Crystal  Symmetry  Case  Functional  Remark  Result  expt.
IrO2  P42/mnm  (100) surface, 6.8 Å film  r2SCAN+D3(BJ)  -  surface formation energy 2.63 J/m^2  -
VCr2Se2Te4  C2/m  -  rVV10  -  average interlayer spacing 6.213 angstrom  -
Si4C3Ge  P-4m2  -  LDA  -  density of states within about 0.4 eV of the Fermi energy 0.160 states/eV per atom  -
GaAl2NAs2 (100) surface  Imm2, No. 44  7.6-Å-thick slab  PBE  -  theoretical band gap 1.34 eV  -
ordered Mg0.375Cd0.125Zn0.5O  P3m1, No. 156  -  MACE-MPA-0+D3(BJ) (machine-learned potential)  -  volume per atom 12.5 Å^3/atom  -
ordered FeTe0.75S1.25  R3, No. 146  -  PET-OMat-S (machine-learned potential)  -  formation energy per atom -0.28 eV per atom  -
body-centered tetragonal In  -  -  r2SCAN  -  density of states within about 0.2 eV of the Fermi energy 0.422 states/eV per atom; ⟨v_F⟩ 15.79 10⁵ m/s  -
Ta2VSi6 (001) surface  C222, No. 21  19.4-Å-thick slab  PET-MAD-S 1.6 (machine-learned potential)  -  surface formation energy 2.37 J/m^2  -
TiNi2Al  Fm-3m  neutral Al-on-Ni antisite, 32-atom cell  WC  -  density of states within about 0.4 eV of the Fermi energy 0.713 states/eV per atom  -
WP  -  (100) film, about 11 Å thick, with Sb for the outermost P  revPBE  -  density of states within about 0.2 eV of the Fermi energy 0.421 states/eV per atom  -
SiGe  Amm2  (010) surface, 9.9 Å film, hydrogen-capped  LDA  -  theoretical minimum vertical band gap 0.924 eV  -
TiMo2SiC4  P3m1, No. 156  Ta(Mo) (site 4 of 4), doped with 8.33% tantalum  PBEsol  -  density of states within about 0.4 eV of the Fermi energy 0.483 states/eV per atom  -
ordered Sn0.5Si0.5O2 (100) surface  P-421m, No. 113  6.8-Å-thick slab  PBE  -  surface formation energy 0.78 J/m^2  -
Ca2NI (11-20) surface  R-3m, No. 166  5.6-Å-thick slab  HSE06@PBE  -  ionization potential (IP) 3.80 eV  -
monoclinic ZnWO4 (010) surface  -  5.8-Å-thick slab  PBEsol  doubtful: it includes the strain energy of another functional's geometry  surface formation energy 0.39 J/m^2  -
NbMoAl10  P312, No. 149  Fe(Al) (site 4 of 5), substituted fraction x = 1/30  PBE  -  unit-cell edge length a 4.956 angstrom; lattice parameter c 8.906 angstrom; average distance from the dopant site to its 12 nearest neighbors 2.792 angstrom; relative change in mean atomic volume -0.732 %  -
K2S  Fm-3m  Bi substituting for S, 1 in 8  PBEsol0  -  theoretical occupied-unoccupied gap 1.285 eV; net spin magnetic moment per cell 1 μB; maximum atom-resolved spin moment 0.507 μB  -
ordered Sn0.25Si0.75O2  Immm, No. 71  -  HSE06@PBE  -  theoretical width of the largest electronic gap close to E_F 5.252 eV; theoretical occupied-unoccupied gap 5.252 eV  -
TiSnSi2O8  Pm  -  SevenNet-0 (machine-learned potential)  -  compression modulus 239 GPa  -
Na2MgSeS  I212121, No. 24  -  PBEsol  -  compression modulus 26 GPa  -
ordered Sc0.5Al0.5N (110) surface  P4/mmm, No. 123  4.3-Å-thick slab  HSEsol  -  ionization potential (IP) 4.27 eV  -
NbVP2 (010) surface  Imm2, No. 44  6.6-Å-thick slab  PBE  -  theoretical band gap 0.00 eV  -
ordered W0.5Mo0.5S1.5Se0.5  Pm, No. 6  two-dimensional (2D) nanosheet, thickness of 2 layers  HSE06  doubtful  ionization potential (IP) 6.01 eV  -
BaPb3S2O10  Cm, No. 8  -  SevenNet-l3i5 (machine-learned potential)  -  volume per atom 17.3 Å^3/atom  -
AgCrS2 (11-20) surface  R3m, No. 160  7.1-Å-thick slab  PBE  -  net magnetic moment μ 0.75 μ_B/atom  -
In2Ga2ScAlN6  P1, No. 1  -  LDA  -  electron effective mass 0.26 mₑ  -
Ge5Si  Cm  B substituting for Ge (next to 2 Ge and 2 Si), under +1% of biaxial strain in the (001) plane, 1 in 25  PBEsol  -  unit-cell edge length a 6.780 angstrom; lattice parameter b 12.09 angstrom; lattice parameter c 4.036 angstrom; average distance from the dopant site to its 4 nearest neighbors 2.119 angstrom; relative change in mean atomic volume -2.177 %  -
Si4Ge3C  P-43m, No. 215  V(C)⁰, simulation box of 64 atoms  PBEsol  -  mean radial shift ⟨Δr⟩ of the defect's first neighbours (negative if inward) -0.240 angstrom; largest displacement of a host atom 0.240 angstrom  -
corundum-type In2O3  -  -  AM05  -  volume per atom 13.1 Å^3/atom  volume 12.61 Å³/atom (diffraction)
ScBi2AlO6  R3, No. 146  V(Al)⁰, simulation box of 40 atoms  r2SCAN  doubtful  net spin magnetic moment per cell 0.973 μB  -
SrLiSn  P63/mmc, No. 194  -  vdW-DF2  -  density of states within about 0.4 eV of the Fermi energy 0.324 states/eV per atom  -
Hf4Zr2Se7S5  -  two-dimensional (2D) nanosheet  PBE  -  E_vac − E_CBM 5.08 eV  -